Calculated properties

At the MS-B86bl level, Hg$_2$ZnSe$_2$Te (space group I-4m2) (remark: doubtful: it includes the strain energy of another functional's geometry) shows a formation energy of -0.3 eV per atom. According to DFT (PBEsol), Au3NbTe4 (space group Imm2) has a formation energy of -0.1 eV per atom. At the MACE-MPA-0 (machine-learned potential) level, Cr$_3$As (space group Pm-3n) shows a formation energy of -0.1 eV per atom. According to DFT-LDA, Mn2NiSi (space group I4/mmm) has a formation energy of -0.3 eV per atom. At the DFT-LDA level, Co2Ga2Sn (space group P-3m1) shows a formation energy of -0.2 eV per atom. At the r2SCAN meta-GGA level, AgHg$_2$GaSe$_2$S$_2$ (space group P1) shows a formation energy of -0.4 eV per atom. According to PET-OMAD-S (machine-learned potential), Ag9Al5In (space group R3) has a formation energy of 0.0 eV per atom. According to r²SCAN+rVV10, CsKGe2H6 (space group Pm) has a formation energy of -0.2 eV per atom. According to r2SCAN meta-GGA, V$_3$Cr$_2$Al (space group P4/mmm) has a formation energy of -0.1 eV per atom. At the r2SCAN meta-GGA level, Ca$_8$Sn$_3$GeP$_8$ (space group P1) (remark: doubtful: it includes the strain energy of another functional's geometry) shows a formation energy of -1.0 eV per atom. At the r2SCAN meta-GGA level, CuAsSe$_4$ (space group C2/c) shows a formation energy of 0.0 eV per atom. According to HSE06 hybrid DFT, TaVO$_4$ (space group Pmc2$_1$) has a formation energy of -2.8 eV per atom. At the DFT-LDA level, Sr$_2$CoO$_2$ClI (space group I4mm) (remark: doubtful: it includes the strain energy of another functional's geometry) shows a formation energy of -2.4 eV per atom. At the DFT (PBEsol) level, Ti5Cu3Ru2 (space group P3m1) shows a formation energy of 0.1 eV per atom. At the r2SCAN meta-GGA level, Ti3MoSi2 (space group Fmm2) shows a formation energy of -0.7 eV per atom. At the HSE06 hybrid DFT level, Ca4Au2Se (space group P21/m) (remark: doubtful: it includes the strain energy of another functional's geometry) shows a formation energy of -0.8 eV per atom. In experiments on LaCoO3 (R-3c), the formation enthalpy is -2.554 eV/atom (powder, 298.15 K, acid solution calorimetry). According to DFT-LDA, LaCoO3 (space group R-3c) (remark: doubtful: it includes the strain energy of another functional's geometry) has a formation energy of -2.5 eV per atom. According to vdW-DF3-opt1, MgLi$_4$P$_2$ (space group Cmmm) (remark: doubtful: it includes the strain energy of another functional's geometry) has a formation energy of -0.4 eV per atom. At the DFT (PBEsol) level, Mg$_3$CuO$_4$ (space group Cmmm) shows a formation energy of -2.2 eV per atom. According to DFT-LDA, Ti$_2$SnSSe$_5$ (space group P3m1) (remark: doubtful: it includes the strain energy of another functional's geometry) has a formation energy of -0.9 eV per atom. According to WC, Cd$_2$Mg$_4$S$_5$Se (space group P3m1) (remark: doubtful: it includes the strain energy of another functional's geometry) has a formation energy of -1.2 eV per atom. At the DFT (PBEsol) level, W$_4$Cr$_9$ (space group R-3m) shows a formation energy of 0.1 eV per atom. According to LAK, CrPtAl (space group P6$_3$/mmc) (remark: not the ground state) has a formation energy of -0.6 eV per atom. At the DFT (PBEsol) level, BeCd$_2$Se$_2$Te (space group P3m1) shows a formation energy of -0.5 eV per atom. According to r2SCAN meta-GGA, HgSnBi$_2$ (space group P4$_2$/mmc) has a formation energy of 0.2 eV per atom. At the DFT (PBEsol) level, Ru$_6$AgCu (space group C2/m) shows a formation energy of 0.4 eV per atom. According to SevenNet-0 (machine-learned potential), Ir$_2$AgRu$_4$ (space group Imm2) (remark: doubtful: it relaxed to a cell whose proportions differ from the given one's by over 8%) has a formation energy of 0.2 eV per atom. According to PBEsol+D3, CsKMgPb (space group Ama2) (remark: doubtful: it includes the strain energy of another functional's geometry) has a formation energy of -0.1 eV per atom. According to MACE-MPA-0 (machine-learned potential), Ni$_3$AgCu$_2$Au$_2$ (space group R3m) has a formation energy of 0.1 eV per atom. According to r2SCAN meta-GGA, CsGeI$_2$Br (space group Pmmm) has a formation energy of -1.1 eV per atom. At the DFT (PBEsol) level, Pt7Ge2Si2 (space group P3m1) shows a formation energy of -0.4 eV per atom. According to HSE06 hybrid DFT, MnCo (space group P4/mmm) (remark: not the ground state; doubtful: it includes the strain energy of another functional's geometry) has a formation energy of 0.9 eV per atom.